{"compound": "K2TlVTe4", "space_group": "I-42m", "method": "r2SCAN+rVV10", "K 3p orbital occupancy per atom": 6.0, "occupied K 3p band center relative to the valence band maximum [eV]": -13.87, "Tl 6s orbital occupancy per atom": 1.8, "occupied Tl 6s band center relative to the valence band maximum [eV]": -4.61, "Tl 6p orbital occupancy per atom": 1.3, "V 3d orbital occupancy per atom": 3.8}
{"compound": "Mo(SO4)2", "space_group": "P-1", "method": "r2SCAN+U+rVV10", "band gap pressure coefficient [meV/GPa]": -38.3, "calculated hydrostatic deformation potential of the gap (dE_g/dlnV) [eV]": 0.68, "calculated volume deformation potential of the minimum direct band gap [eV]": 0.44, "volume dependence of the magnetic moment, ∂ln m/∂ln V": 0.05, "inverse volume compressibility [GPa]": 17.7}
{"compound": "MnFeCoGe", "space_group": "F-43m", "method": "r2SCAN", "μ_0M_s [T]": 1.03, "DOS spin polarization at EF [%]": 81, "measured": "saturation moment per atom 1.052 μB (5 K, SQUID magnetometry)"}
{"compound": "rhombohedral ordered Ba0.25Sr0.25Ca0.5In", "space_group": "R-3m, No. 166", "method": "r2SCAN", "remark": "metallic, and in good metals electrons carry most of the heat", "K/G": 1.79, "longitudinal wave velocity [km s⁻¹]": 3.37, "shear sound velocity [km s⁻¹]": 1.90, "Debye sound velocity vD [km s⁻¹]": 2.12, "Debye characteristic temperature [K]": 198, "minimum lattice thermal conductivity [W/(m·K)]": 0.39}